Simulation summary

Formula	Space group	System	lab value	Theory	Atomic volume [A^3/atom]
cubic LiNi	Pm-3m	-	-	LAK	11.5
zinc-blende ZnS	-	ε_[111] = -1%, uniaxial	unstrained ZnS (F-43m): volume 19.09 Å³/atom (diffraction)	DFT-PBEsol	19.1